Mo2Co2NiSi4 (space group P3m1), -3% biaxial strain in the (0001) plane / DFT (PBEsol) / volume per atom 13.0 Å³/atom
HfLu (space group P-6m2) / PET-OMat-S (machine-learned potential) / volume per atom 25.2 Å³/atom
CsGaVO₄ (space group Imm2) / PBE+U / volume per atom 19.9 Å³/atom
sodium ferrite (NaFeO₂) (space group C2/m), +1% uniaxial deformation along [001] / DFT (r2SCAN) / volume per atom 10.5 Å³/atom; vs measured: unstrained NaFeO2 (Pna21): volume = 13.60 Å³/atom (diffraction)
Mo₃TiS₈ (space group P6̄m2) / GFN1-xTB (tight binding) (remark: doubtful: it relaxed to a cell whose proportions differ from the given one's by over 8%) / volume per atom 17.8 Å³/atom
Bi₄PO₄I (space group C2/m), -2% (010) biaxial strain / SevenNet-l3i5 (machine-learned potential) / volume per atom 19.9 Å³/atom
VAsO5 (space group P-1), +3% biaxial strain in the (001) plane / vdW-DF2 / volume per atom 16.6 Å³/atom; vs measured: unstrained VAsO5 (P21/c): volume = 11.92 Å³/atom (298 K, diffraction)
MoSSe (space group P3m1), +0.75% (0001) biaxial strain / GFN1-xTB (tight binding) (remark: doubtful: it relaxed to a cell whose proportions differ from the given one's by over 8%) / volume per atom 19.3 Å³/atom
zinc-blende GaP (space group F-43m) / PET-OMAD-S (machine-learned potential) / volume per atom 20.1 Å³/atom; vs measured: volume = 20.24 Å³/atom (diffraction)
Bi₃InS₃Se₃ (space group R3m), -2% (001) biaxial strain / PET-MAD-S 1.6+D3(BJ) (machine-learned potential) / volume per atom 25.8 Å³/atom
RuNi₃Si₄ (space group R3) / SevenNet-0 (machine-learned potential) / volume per atom 11.9 Å³/atom
Ta₃SnS₆ (space group P6₃/mcm), -0.8% (112̄0) biaxial strain / DFT (PBEsol) / volume per atom 20.3 Å³/atom
PdNi₃F₈ (space group R3̄) / PBE+U / volume per atom 11.1 Å³/atom
rock-salt SrSe (space group Fm-3m) / PET-OMat-S (machine-learned potential) / volume per atom 31.3 Å³/atom; vs measured: volume = 30.23 Å³/atom (diffraction)
NaAlAsI (space group Fmmm), -0.5% (010) biaxial strain / MACE-MPA-0+D3(BJ) (machine-learned potential) / volume per atom 25.7 Å³/atom
cubic sodium tantalate / DFT (LDA) / volume per atom 12.0 Å³/atom; vs measured: volume = 12.15 Å³/atom (diffraction)
rock-salt InN (space group Fm-3m) / rVV10 / volume per atom 13.4 Å³/atom; vs measured: InN (P63mc): volume = 15.39 Å³/atom (diffraction)
Ruddlesden–Popper Li₂SrTa₂O₇ (space group I4/mmm) / SevenNet-0 (machine-learned potential) / volume per atom 12.2 Å³/atom; vs measured: volume = 11.83 Å³/atom (diffraction)
Mo₆PbS₈ (space group R3̄) / GFN1-xTB (tight binding) / volume per atom 19.8 Å³/atom; vs measured: volume = 18.63 Å³/atom (diffraction)
ordered InCl₀.₅I₀.₅ (space group Amm2), +1.5% uniaxial deformation along [010] / DFT (LDA) / volume per atom 30.5 Å³/atom
Zn₃Bi₂ (space group Pn3̄m) / DFT (LDA) / volume per atom 25.5 Å³/atom
α-titanium (space group P6₃/mmc) / WC / volume per atom 16.7 Å³/atom; vs measured: volume = 17.64 Å³/atom (diffraction)
Ru2Ni (space group P4/nmm), +2% biaxial strain in the (100) plane / PET-MAD-S 1.6 (machine-learned potential) / volume per atom 12.9 Å³/atom
Pb2ZrTiO6 (space group R3m) / BLYP / volume per atom 14.5 Å³/atom